Computed values

Compound & Space group & Case & experimental value & Method & Remark & Result \\
\hline
nickel diselenide & Pa-3, cubic & constrained to the NiP2 lattice & - & PBEsol & - & mean distance to the nearest neighbour 2.226 Å; mean distance from the Se site to its 4 nearest neighbours 2.289 Å \\
rock-salt zirconium carbide & - & under biaxial strain of +3% in the (001) plane & - & LDA & - & density of states within about 0.2 eV of the Fermi level 0.149 states/eV per atom; energy relative to the unstrained cell 35.77 meV/atom; mean in-plane stress, positive in tension 14.94 GPa \\
InGa3P4 & P-4m2 & - & - & GFN1-xTB (tight binding) & - & volume 23.1 Å³ per atom \\
vacancy-ordered double perovskite cesium hexachlorostannate & Fm-3m, cubic & - & - & r2SCAN & - & mean electron mass 0.60 electron masses \\
ZrTiNi2Sn2 & P-4m2 & - & - & PBEsol & - & bulk modulus 135 GPa \\
zinc selenide & - & under biaxial strain of +2% in the (001) plane & unstrained ZnSe (F-43m): shear modulus = 29.1 GPa; unstrained ZnSe (sphalerite, F-43m): Poisson's ratio = 0.28 (CVD material); unstrained ZnSe (zincblende, F-43m): Young's modulus = 67 GPa & PBEsol & - & shear modulus (Hill average) 28.46 GPa; Young's modulus (Hill average) 73.92 GPa; energy relative to the unstrained cell 3.632 meV/atom; mean in-plane stress, positive in tension 1.426 GPa; Poisson's ratio (Hill average) 0.299 \\
B2 PdMg & - & - & a = 3.16 Å (diffraction) & PBEsol & - & density 6.999 g/cm³; mean distance to the nearest neighbour 2.721 Å; lattice constant a 3.142 Å; mean distance from the Mg site to its 8 nearest neighbours 2.721 Å \\
rock-salt rubidium fluoride & - & pressure: 3 GPa & RbF (Fm-3m) at ambient pressure: shear modulus = 12.7 GPa, C11 = 55.3 GPa (295 K); RbF (NaCl structure, Fm-3m) at ambient pressure: Young's modulus = 33.35 GPa (polycrystal, 298 K, Voigt-Reuss-Hill average of single-crystal constants, from single-crystal elastic constants); RbF (NaCl type, Fm-3m) at ambient pressure: C12 = 14 GPa (single crystal, 298 K); RbF (rock salt, Fm-3m) at ambient pressure: Poisson's ratio = 0.303 (single crystal, 300 K, Hill average from single-crystal constants, ultrasonic pulse); RbF (rocksalt, Fm-3m) at ambient pressure: C44 = 9.6 GPa (low-temperature limit) & PET-OMAD-S (machine-learned potential) & - & shear modulus (Hill average) 16.89 GPa; Young's modulus (Hill average) 44.80 GPa; elastic constant C11 92.52 GPa; elastic constant C12 18.11 GPa; elastic constant C44 9.32 GPa; Poisson's ratio (Hill average) 0.326 \\
LiIn & Pm-3m & - & - & PBEsol & doubtful & electron-phonon coupling constant λ 0.617 \\
4H hexagonal silver & - & - & - & vdW-DF & - & density of states within about 0.2 eV of the Fermi level 0.275 states/eV per atom; mean Fermi velocity 14.23 10⁵ m/s \\
potassium tantalate & Pm-3m, cubic & - & smallest direct gap = 4.35 eV (single crystal, spectroscopic ellipsometry) & LDA & - & calculated smallest direct gap 2.733 eV \\
CoMoSi4 & P4/mmm, tetragonal & - & - & PBEsol & - & bulk modulus 207 GPa \\
CsCl-type RuSi & Pm-3m & -0.75% uniaxial strain along [110] & - & PBE & doubtful & density of states within about 0.2 eV of the Fermi level 0.137 states/eV per atom \\
dicalcium nitride & R-3m, rhombohedral & - & plasma energy = 2.78 eV (Drude-Lorentz fit to reflectivity) & r2SCAN & - & density of states within about 0.2 eV of the Fermi level 0.266 states/eV per atom; mean Fermi velocity 5.147 10⁵ m/s; Drude plasma energy (mean over directions) 2.831 eV; Drude plasma energy (in the basal plane) 3.405 eV; Drude plasma energy (along c) 0.927 eV; resistivity times mean free path, ρλ (mean over directions) 31.70 10⁻¹⁶ Ω m² \\
YPd2Si2 & I4/mmm, tetragonal & - & - & PET-OMAD-S (machine-learned potential) & - & shear modulus (Hill average) 52.52 GPa; Young's modulus (Hill average) 139.3 GPa; elastic constant C11 190.9 GPa; elastic constant C12 77.43 GPa; elastic constant C13 118.7 GPa; elastic constant C33 208.7 GPa \\
Ti3CdC & Pm-3m, cubic & - & - & PBEsol & - & density of states within about 0.2 eV of the Fermi level 0.692 states/eV per atom; shear modulus (Hill average) 109.2 GPa; Young's modulus (Hill average) 266.4 GPa; elastic constant C11 338.1 GPa; elastic constant C12 68.65 GPa; elastic constant C44 94.82 GPa \\
titanium dibromide & Fm-3m, cubic & - & - & MACE-MPA-0 (machine-learned potential) & - & lowest optical phonon at the zone centre (negative if imaginary) 65.90 cm⁻¹ \\
Ru3Al & Pm-3n, cubic & - & - & PET-OMAD-S (machine-learned potential) & - & energy of formation 0.07 eV per atom \\
KNa3O2 & Pn-3m & - & - & PBEsol & - & bulk modulus 42 GPa \\
stishovite (SiO2) & P42/mnm & - & volume = 7.75 Å³/atom (diffraction) & LDA & - & volume 7.7 Å³ per atom \\
ordered Cd0.5Hg0.5Se & P-4m2, tetragonal & - & - & HSEsol & - & calculated band gap 0.55 eV \\
Zr3NbC4 & Pm-3m & - & - & LDA & - & calculated band gap 0.00 eV \\
BaAu5 & P6/mmm, hexagonal & - & a = 5.69, c = 4.54 Å (CaZn5 type) & PBEsol & - & lattice constant a 5.716 Å; lattice constant c 4.535 Å; density 14.52 g/cm³; mean distance to the nearest neighbour 2.887 Å \\
MgZnAl4O8 & F-43m, cubic & - & - & rigid-ion Morse (force field) & - & shear modulus (Hill average) 83.64 GPa; Young's modulus (Hill average) 222.6 GPa; highest zone-centre vibration of the computed cell 951.4 cm⁻¹; energy of mixing from MgAl2O4 and ZnAl2O4 in the Fd-3m structure 0.031 meV/atom; Poisson's ratio (Hill average) 0.331; longitudinal speed of sound in a polycrystal 8.946 km/s \\